DFT results

| Compound | Space group | System | Functional | Result | expt. |
|---|---|---|---|---|---|
| Mg<sub>10</sub>N | C2/m, #12 | - | r2SCAN | net spin moment 0.00 Bohr magnetons per atom | - |
| KNaCaSiS<sub>4</sub> | P2<sub>1</sub>2<sub>1</sub>2, #18 | - | HSE06 | theoretical minimum direct band gap 4.46 eV; density 2.28 g/cm³; formation energy with respect to competing phases 17 meV atom⁻¹ | - |
| KF | Fm-3m | (100) surface | r2SCAN | valence band maximum below the vacuum level 6.38 eV | KF (Fm-3m): ionisation energy = 10.44 eV (photoelectric threshold) |
| Sr<sub>2</sub>Mg<sub>2</sub>Ge<sub>3</sub> | Cmcm, #63 | - | r2SCAN | formation energy -0.55 eV/atom | - |
| K<sub>5</sub>Cu<sub>3</sub>O<sub>4</sub> | P2<sub>1</sub>, #4 | - | r2SCAN+U | bulk modulus 24 GPa | - |
| ReSiB<sub>3</sub>As<sub>4</sub> | P3m1, #156 | - | r2SCAN | formation energy -0.07 eV/atom | - |
| ZnGa2GeN4 | I-42m | - | a fit to the RPA's screening (on r2SCAN's bands) | inverse screening length 1.43 Å⁻¹ | - |
| Al<sub>8</sub>C<sub>5</sub>S<sub>2</sub> | P-3m1, #164 | - | HSE06 | theoretical minimum direct band gap 2.85 eV; density 2.66 g/cm³; formation energy with respect to competing phases 16 meV atom⁻¹ | - |
| ScAlTeO6 | P42nm | - | HSEsol | theoretical energy band gap 4.58 eV | - |
| Be<sub>2</sub>AlVO<sub>6</sub> | C2, #5 | - | r2SCAN | density 3.76 g/cm³; formation energy with respect to competing phases 131 meV atom⁻¹; atomisation energy per atom 6.07 eV/atom | - |
| La<sub>3</sub>BiO<sub>7</sub> | Cmcm, #63 | (101) surface plane | r2SCAN | valence band maximum below the vacuum level 5.93 eV | - |
| ScTc<sub>2</sub> | I4/mmm, #139 | - | anisotropic Eliashberg theory in r2SCAN | superconducting transition temperature from anisotropic Eliashberg theory with the r2SCAN functional 0.0 K | ScTc2 (P63/mmc): superconducting temperature = 10.9 K |